First-principles data

DFT (PBEsol) run on BaCl₂HgO₂Sn (Cm, No. 8) (remark: doubtful) finished: cell length c = 7.984 Å
r2SCAN meta-GGA run on hexagonal Si₂W, -0.8% uniaxial strain along [11-20] finished: cell length c = 6.625 Å, theoretical density = 10.01 g/cc, average nearest-neighbour interatomic distance = 2.564 Å, shortest bond length from Si to its first coordination sphere = 2.558 Å, longest Si bond length in the first coordination shell = 2.671 Å, mean transverse normal strain = 0.157 % [experimental value: unstrained Si2W (CrSi2 type (C40), P6222): density = 10.12 g/cm³ (X-ray density); unstrained Si2W (hexagonal, P6222): a = 4.614, c = 6.414 Å]
HSE06 hybrid DFT run on lithium calcium silver bromide LiCa₂AgBr₆ (R3, No. 146), +1.5% uniaxial strain along [1-100] finished: cell length c = 19.60 Å, theoretical density = 3.799 g/cc, average nearest-neighbour interatomic distance = 2.789 Å, shortest bond length from Br to its first coordination sphere = 2.696 Å, longest Br bond length in the first coordination shell = 3.087 Å, mean transverse normal strain = -0.538 %
r2SCAN meta-GGA run on zirconium niobium antimonide ZrNbSb (I4/mmm, No. 139), +1% biaxial strain in the (100) plane finished: cell length c = 15.14 Å, theoretical density = 7.946 g/cc, average nearest-neighbour interatomic distance = 2.920 Å, shortest bond length from Sb to its first coordination sphere = 2.915 Å, longest Sb bond length in the first coordination shell = 2.952 Å, strain component in the direction normal to (100) = -1.461 %
r2SCAN meta-GGA run on sodium lithium calcium phosphide Na₂Li₂CaP₂ (R-3m, No. 166), -2.4% uniaxial strain along [1-100] finished: cell length c = 24.70 Å, theoretical density = 1.997 g/cc, average nearest-neighbour interatomic distance = 2.675 Å, shortest bond length from P to its first coordination sphere = 2.474 Å, longest P bond length in the first coordination shell = 2.527 Å, mean transverse normal strain = 0.551 %
rVV10 run on H₂PbS (Cm, No. 8) (remark: doubtful) finished: cell length c = 6.299 Å
r2SCAN+D3(BJ) run on N (Immm), at 4.5 GPa (remark: doubtful: two programs disagree under rev-vdW-DF2) finished: cell length c = 4.265 Å
r2SCAN meta-GGA run on zinc bismuth tin oxide ZnBi₂SnO₆ (R3, No. 146) (remark: doubtful: two programs disagree under PBEsol) finished: cell length c = 14.27 Å
r2SCAN meta-GGA run on IO₅Sr₂ (C2, No. 5) (remark: doubtful: two programs disagree under PBEsol) finished: cell length c = 6.752 Å, average nearest-neighbour interatomic distance = 2.041 Å
r2SCAN+D3(BJ) run on zirconium molybdenum sulfide ZrMo₂S₈ (P-3m1, No. 164) (remark: doubtful) finished: cell length c = 6.144 Å
r2SCAN meta-GGA run on intermetallic W₂Cu₃Zn (P4/mmm, No. 123) (remark: doubtful: two programs disagree under PBEsol) finished: cell length c = 11.03 Å
r2SCAN meta-GGA run on Cu₂GeTe₄Zn (I-4, No. 82), -0.5% biaxial strain in the (110) plane finished: cell length c = 11.93 Å, theoretical density = 5.960 g/cc, average nearest-neighbour interatomic distance = 2.573 Å, shortest bond length from Zn to its first coordination sphere = 2.629 Å, longest Zn bond length in the first coordination shell = 2.633 Å, strain component in the direction normal to (110) = 0.351 % [experimental value: unstrained Cu2GeTe4Zn (stannite, I-42m): density = 6.067 g/cm³ (300 K, X-ray)]
r2SCAN meta-GGA run on MgMoN2 (P63/mmc), +4.5% biaxial strain in the (10-10) plane finished: cell length c = 11.00 Å, theoretical density = 5.950 g/cc, average nearest-neighbour interatomic distance = 2.125 Å, shortest bond length from Mg to its first coordination sphere = 2.182 Å, longest Mg bond length in the first coordination shell = 2.250 Å, strain component in the direction normal to (10-10) = -1.785 % [experimental value: unstrained MgMoN2 (P63/mmc): c = 10.472 Å (powder XRD)]
r2SCAN meta-GGA run on cadmium mercury selenide Cd₃Hg₂Se₅ (I-4m2, No. 119), +1% uniaxial strain along [100] finished: cell length c = 30.45 Å, theoretical density = 6.444 g/cc, average nearest-neighbour interatomic distance = 2.664 Å, shortest bond length from Hg to its first coordination sphere = 2.676 Å, longest Hg bond length in the first coordination shell = 2.680 Å, mean transverse normal strain = -0.370 %
HSE06 hybrid DFT run on Li₂MgSe₄Si (I-42m, No. 121) (remark: doubtful: two programs disagree under PBEsol) finished: cell length c = 11.60 Å
r2SCAN meta-GGA run on manganese arsenide Mn₂As (P4/nmm, No. 129), +1% uniaxial strain along [100] finished: cell length c = 6.509 Å, theoretical density = 6.519 g/cc, average nearest-neighbour interatomic distance = 2.577 Å, shortest bond length from Mn to its first coordination sphere = 2.564 Å, longest Mn bond length in the first coordination shell = 3.470 Å [experimental value: unstrained Mn2As (Cu2Sb type, P4/nmm): a = 3.78, c = 6.25 Å]